crystal	space group	system	theory	remark	result	expt.
theta-alumina	C2/m	+1% biaxial strain parallel to (001)	GGA-PBEsol	-	frequency of the lowest Γ-point optical mode (negative values denote imaginary frequencies) 186.5 cm⁻¹; one-third of the trace of the high-frequency dielectric tensor 3.210; polarization-averaged long-wavelength refractive index 1.792	unstrained Al2O3 (phase not stated): electronic permittivity = 3.1 (from n squared), refractive index = 1.76 (mean index)
CaZn3V2O8	R-3m	-	GGA-PBEsol	-	ΔHf -2.00 eV/atom	-
FeC2N2S2	C2/m	uniaxial [100] strain of -0.75%	HSE	not the ground state	calculated band gap Eg 2.58 eV	unstrained FeC2N2S2 (C2/m): band gap = 3.2 eV (powder, diffuse reflectance)
Ca2HfNbN4	P2/m	-	r²SCAN	-	ΔHf -1.59 eV/atom	-
ThTeF2	Pmmn	-	GGA-PBEsol	without LO-TO splitting	ω_max(Γ) 384 cm⁻¹	-
zirconium disulfide (ZrS2)	R-3m	-1% biaxial strain parallel to (0001)	rev-vdW-DF2	-	energy relative to the unstrained structure 2.271 meV atom⁻¹; direction-averaged in-plane stress σip (positive for tension) -1.608 GPa	-
CaLa3Fe4C4	I4mm	-	PET-OMat-S (machine-learned potential)	-	incompressibility 49 GPa	-
NaCaBN2	I-4m2	-	LDA	-	V/N 16.9 Å^3/atom	-
wurtzite boron nitride	-	under +0.75% shear between [11-20] and [1-100]	GGA-PBEsol	-	frequency of the lowest Γ-point optical mode (negative values denote imaginary frequencies) 468.2 cm⁻¹	-
IrIn6	P4/mmm	-1.5% biaxial strain parallel to (110)	r²SCAN+SOC	-	density of states within about 0.2 eV of the Fermi energy 0.451 states/eV per atom	-
Rb4K2Au4BrCl	Imm2	-	r²SCAN+D4	doubtful: it includes the strain energy of another functional's geometry	ΔHf -0.88 eV/atom	-
MgHgSn2As4	I-4	-	r²SCAN+rVV10	-	V/N 27.7 Å^3/atom	-
delafossite CuFeO2	R-3m	-	AM05	doubtful: it relaxed to a cell whose proportions differ from the given one's by over 8%	V/N 9.7 Å^3/atom	volume = 11.41 Å³/atom (diffraction)
SrCaGa	P4/nmm	-	r²SCAN	without LO-TO splitting	ω_max(Γ) 211 cm⁻¹	-
Co4AgRuAl4	P2/m	-	HSE	doubtful	ΔHf -0.20 eV/atom	-
NiIn2	Fm-3m	ε_biax = +2% in the (001) plane, all other strains zero	SevenNet-l3i5 (machine-learned potential)	-	energy relative to the unstrained structure 8.101 meV atom⁻¹; direction-averaged in-plane stress σip (positive for tension) 3.031 GPa	-
RbK2ReO4	I-4	+0.8% biaxial strain parallel to (001)	r²SCAN	-	V/N 19.4 Å^3/atom	-
Ta5Ni	P-1	-	optB86b-vdW	-	density of states within about 0.4 eV of the Fermi energy 0.912 states/eV per atom	-
IrAl5	Pmmm	-	r²SCAN	-	density of states within about 0.2 eV of the Fermi energy 0.354 states/eV per atom; polarization-averaged intraband plasma energy 7.724 eV; ρ × λ (directional average) 8.604 10⁻¹⁶ Ω m²	-
MgCd2S3	P-3m1	-	PBEsol+D3	-	V/N 18.8 Å^3/atom	-
InAlPAs	Pmm2	-	LDA	-	calculated band gap Eg 1.05 eV	-
A15 Mo3Sn	-	-	HSE	-	V/N 16.3 Å^3/atom	-
KNaCdSe2	I-4m2	in the KNaCdTe2 lattice	r²SCAN+D3(BJ)	-	calculated direct gap Eg,dir 1.514 eV	-
TiAlN2	I41/amd	-	r²SCAN+rVV10	-	density of states within about 0.2 eV of the Fermi energy 0.269 states/eV per atom	-